{"formula": "Ba26TmO26N", "sg": "Imm2", "xc": "r2SCAN0", "remark": "4f levels left out", "calculated energy band gap [eV]": 2.7}
{"formula": "BiMgO3", "sg": "R3", "xc": "r²SCAN", "magnetization M [μB/atom]": 0.0}
{"formula": "Ca2Th5N6Cl2F4", "sg": "R-3m", "case": "(10-17) surface", "xc": "r2SCAN+rVV10", "specific surface energy [J/m^2]": 0.9}
{"formula": "Ca5Ag2Bi", "sg": "I4/mcm", "xc": "r²SCAN", "modulus of rigidity (G) [GPa]": 17, "E-modulus [GPa]": 43}
{"formula": "Al8F25", "sg": "P-42m", "xc": "r²SCAN", "ρ [g cm⁻³]": 2.57, "decomposition energy ΔE_d (compound minus competing phases) [meV per atom]": 19, "cohesion energy [eV atom⁻¹]": 5.26}
{"formula": "grossular (Ca3Al2Si3O12)", "xc": "an estimate of Ce³⁺'s light (PBEsol ΔSCF and a learned potential's force constants)", "Ce(III) luminescence Stokes shift (est.) [eV]": 0.20, "estimated bandwidth of each component of the Ce³⁺ emission doublet at 300 K [meV]": 191}
{"formula": "Li9Ti20N30", "sg": "C2", "case": "(100) surface", "xc": "the study of adsorption in HSE06 (starting from r2SCAN's structures)", "adsorption energy E_ads of Cl at the HSE06 level [eV]": -2.69}
{"formula": "AgInGeS4", "sg": "I-4", "case": "(211) surface", "xc": "r²SCAN", "specific surface energy [J/m^2]": 0.4}
{"formula": "AcSc7In8F48", "sg": "P-1", "xc": "r2SCAN0", "formation energy per atom [eV atom⁻¹]": -3.6}
{"formula": "Li2PbTeO6", "sg": "R3", "xc": "r2SCAN+rVV10", "incompressibility [GPa]": 76}
{"formula": "Tm6Ni13Zn3", "sg": "R-3m", "xc": "r²SCAN", "remark": "4f moments left out; the magnetic order is undecided", "magnetization M [μB/atom]": 0.0}
{"formula": "PtTe", "sg": "R-3m", "xc": "r²SCAN", "formation energy per atom [eV atom⁻¹]": -0.4}
{"formula": "CoZr4(AsO4)6", "sg": "R-3", "case": "gap: HSE06, wavelength: 589, thickness: 500", "xc": "r2SCAN+U", "calculated Kane energy at the minimum direct band gap [eV]": 0.00}
{"formula": "MgIn30MoO32", "sg": "P4mm", "xc": "r²SCAN", "remark": "the magnetic order is undecided", "max. atomic moment [Bohr magnetons]": 1.02, "μ_0M [T]": 0.02, "absolute spin polarisation at the Fermi level [%]": 76, "lowest energy among non-FM spin configurations, referenced to FM [meV per magnetic atom]": 0.9}
{"formula": "Ti3IrO", "sg": "Cmcm", "case": "(130) surface", "xc": "r²SCAN", "specific surface energy [J/m^2]": 1.9}
{"formula": "CsAlAs4", "sg": "Pnma", "case": "(101) surface", "xc": "r²SCAN", "specific surface energy [J/m^2]": 0.5}